When WSeTe (space group P-6m2) (under biaxial strain of -1.5% in the (0001) plane) is calculated with rev-vdW-DF2, the cell volume per atom is 23.1 A^3/atom.
When FePtPdNi (space group Pmmm) is calculated with MACE-MPA-0 (machine-learned potential), the ΔE_f is -0.14 eV/atom.
We ran GW (G₀W₀@PBE) on RbBr2Cl (space group P4/mmm) (remark: doubtful: the step to a band edge, which was taken from another method's bands, may not hold here) and found that its calculated band gap E_g is 3.84 eV.
When Mn2PtPd (space group Pmmm) is calculated with PBEsol, the density of states within about 0.4 eV of the Fermi energy is 0.471 states/eV per atom and the largest single-site spin moment (m_max) is 4.066 Bohr magnetons. When Mn2PtPd (L1_0 (CuAu-I type), Pt/Pd disordered, P4/mmm) is measured, the ordered moment is 4.093 μB (for Mn, 296 K, neutron powder diffraction).